Simulation summary

Ti2SiGe (Pmmm); SCAN (remark: doubtful: it includes the strain energy of another functional's geometry); energy of formation -0.53 eV per atom
W4S5Se3 (Cm), Cm ordering, 55% unlike pairs; LDA (remark: doubtful: it includes the strain energy of another functional's geometry); energy of formation -0.87 eV per atom
Ag2Cu2In3Sn (Pmm2); LDA (VWN); density of states within about 0.2 eV of the Fermi level 0.328 states/eV per atom
GeBiSbTe4, 2D slab; PBE; hole mass (harmonic mean over directions) 0.490 m_e
ZrPtS2Se2 (C2/m), -1% biaxial strain parallel to (100); PBE+D3(BJ); longest distance from Se to its first shell of neighbours 2.679 Å; strain normal to the (100) plane 0.904 %
Mn6ZnGaN2 (Fm-3m); LDA; volume 10.1 Å³ per atom
hexagonal diamond Si (P63/mmc), +3% biaxial strain in the (0001) plane; LDA; energy relative to the unstrained cell 24.10 meV/atom; mean in-plane stress, positive in tension 6.147 GPa
Mn3Co3Ni2N2 (P4mm); PBEsol; volume 10.1 Å³ per atom
WMn2Sn (Fm-3m), +3.6% biaxial strain parallel to (001); PBEsol (remark: doubtful); density of states within about 0.2 eV of the Fermi level 0.401 states/eV per atom
Al2NP (Pmc21); PBE+D4; longitudinal speed of sound in a polycrystal 8.793 km/s; transverse speed of sound in a polycrystal 4.909 km/s; elastic Debye temperature 665.4 K
HfVTi2O8 (Cmm2), -0.5% biaxial strain parallel to (100); PBEsol; largest spin moment on one atom 0.878 μB; energy relative to the unstrained cell 1.095 meV/atom; mean in-plane stress, positive in tension -2.900 GPa
pyrochlore Cd2Sb2O7, -3% equibiaxial strain in (001), other strain components zero; PBE; mean in-plane stress, positive in tension -12.50 GPa
HfGeO4 (Cmmm); GW (G0W0 from PBE); theoretical band gap 2.96 eV
hexagonal FeGe (P6/mmm), AFM, alternating (0001) planes; LDA; volume 13.4 Å³ per atom [expt.: FeGe (P213): volume = 12.89 Å³/atom (diffraction)]
SnCdGe2N4 (Cm); HSE06; theoretical smallest direct gap 1.393 eV
CuGaSTe (R3m), ε = +2% along [0001], all other strain components zero; PBEsol (remark: without LO-TO splitting); top optical phonon 359 cm⁻¹
BiSb (P21/m); PBE; bulk modulus 32 GPa
Pt2Si3C3Sn2 (R3m); r2SCAN (remark: doubtful: it includes the strain energy of another functional's geometry); energy of formation 0.06 eV per atom
W2Ta3 (Fmmm), uniaxial strain ∥ [100]: -1%; EAM (force field); volume 17.0 Å³ per atom
TiSnS4 (Pc), +1.2% biaxial strain in the (001) plane; PBEsol; volume 19.3 Å³ per atom
gamma′-TiCo3; WC (remark: doubtful; without LO-TO splitting); top optical phonon 287 cm⁻¹
α-Ga; LDA (remark: doubtful); mean Fermi velocity 7.834 10⁵ m/s
MgMn4O8 (F-43m); SCAN; net moment 0.77 μB per atom
ScGaO3 (R3c), -2% biaxial strain in the (0001) plane; PBEsol; volume 10.5 Å³ per atom
TaNb2VN4 (R3m); revPBE; volume 10.5 Å³ per atom
AlNbO4 (P-4m2), on the lattice of ScNbO4; PBE (remark: doubtful); mean electron mass 0.69 electron masses
Al3P2As (Imm2), on the lattice of Ga3P2As; HSE06@PBE; theoretical smallest direct gap 2.245 eV
cubic Mo4GaSe8, -1.6% biaxial strain parallel to (001); PET-OMat-S (machine-learned potential); volume 20.4 Å³ per atom [expt.: unstrained Mo4GaSe8 (F-43m): volume = 20.17 Å³/atom (diffraction)]
cubic SrRuO3 (Pm-3m), at 5 GPa; r2SCAN; volume 11.9 Å³ per atom [expt.: SrRuO3 (Pnma) at ambient pressure: volume = 12.08 Å³/atom (diffraction)]
IrWO5 (Amm2); rSCAN; volume 13.1 Å³ per atom
In2GaAlN4 (Pm), +2% biaxial strain parallel to (010); WC; theoretical band gap 0.54 eV
Mo2S3Se (P3m1), -2% uniaxial strain along [0001]; GFN1-xTB (tight binding) (remark: doubtful: it relaxed to a cell whose proportions differ from the given one's by over 8%); mean electron mass 0.80 electron masses